Simulation summary

vdW-DF3-opt2 predicts that Tl2YBiS4 in P2/m (cell parameters taken from K2YBiS4) has a calculated electronic band gap of 0.7 eV. DFT-PBEsol predicts that Cu2MnF6 in C2/m has a total magnetic moment per atom of 0.3 μ_B/atom. MACE-MPA-0 (machine-learned potential) gives TiWCo4Ag2 in P-4m2 an atomic volume of 14 A^3/atom. M06-SX predicts that Pd3TeSe5 in R3 has a calculated electronic band gap of 0.0 eV. MACE-MPA-0 (machine-learned potential) gives BaAsO3 in Fm-3m a lowest zone-center optical phonon frequency (negative if imaginary) of -213.6 cm⁻¹. PBEsol+DMFT gives Sn2VMo2S10 in P-3m1 a maximum PM-phase persistent d-shell moment of 1.001 Bohr magnetons, a max. instantaneous d moment of 1.964 Bohr magnetons and a quasiparticle mass enhancement of 1.732. PET-OMat-S (machine-learned potential) predicts that TiNi7 in P-6m2 has a bulk modulus B of 193 GPa. PET-OMat-S (machine-learned potential) gives Co2Cu3Fe3 in Pm a formation enthalpy of 0.1 eV per atom. r2SCAN+rVV10 gives LaIrGe3 in I4mm a D(E) averaged from about 0.2 eV below to about 0.2 eV above EF of 0.285 states/eV per atom. DFT (r2SCAN) predicts that PbSi4O9 in P-6c2 has a formation enthalpy of -2.8 eV per atom. HISS gives MnFe4Al3 in P4/mmm (uniaxial strain ∥ [001]: -1%) (remark: doubtful: it relaxed to a cell whose proportions differ from the given one's by over 8%) a total magnetic moment per atom of 1.9 μ_B/atom. hybrid DFT (HSE06) predicts that Ti3Pd2PtGe2Si in Amm2 has a calculated electronic band gap of 0.0 eV. hybrid DFT (HSE06) predicts that ordered Mg0.25Zn0.75WSe4 in C2 has a calculated electronic band gap of 0.3 eV. PET-OMat-S (machine-learned potential) predicts that Mg3GeS2Se2 in Cmmm has a G_VRH of 41.97 GPa, a modulus of elasticity (Hill average) of 103.7 GPa, a ν (Hill average) of 0.235, a polycrystalline P-wave velocity of 5.652 km s⁻¹, a polycrystalline shear wave velocity of 3.325 km s⁻¹ and a Debye temperature from elastic wave velocities of 403.5 K. PBEsol+D3(BJ) predicts that a two-dimensional structure of stannic sulfide (SnS2) (strained +3% along both in-plane axes) has an electron affinity of 5.3 eV. DFT-PBEsol predicts that ordered Cd0.6Hg0.4S in Imm2 ((001)-plane biaxial strain: +0.75%) has an atomic volume of 25 A^3/atom. DFT-PBEsol predicts that NdSCl in P4/nmm has a total magnetic moment per atom of 1.0 μ_B/atom. hybrid DFT (HSE06) predicts that Hf4Pd4TlInSb2 in I-4 has a calculated electronic band gap of 0.5 eV. PET-OMat-S (machine-learned potential) gives CoAl2 in I4/mmm a formation enthalpy of -0.4 eV per atom. rev-vdW-DF2 gives MnGeSe4 in P2/m (spin-unpolarized) an atomic volume of 21 A^3/atom. DFT (r2SCAN) gives Hf3Co4Al in R-3m an atomic volume of 15 A^3/atom. DFT (r2SCAN) gives NbIr3 in P63/mmc an atomic volume of 15 A^3/atom. Experiment gives NbIr3 (Pm-3m) a volume of 14.75 Å³/atom (diffraction). DFT-PBEsol gives Ga6BAs7 in R3m (cell parameters taken from Al6BAs7) a calculated electronic band gap of 0.0 eV. hybrid DFT (HSE06) predicts that Na3NO3Se in R3c has a calculated minimum vertical band gap of 4.054 eV.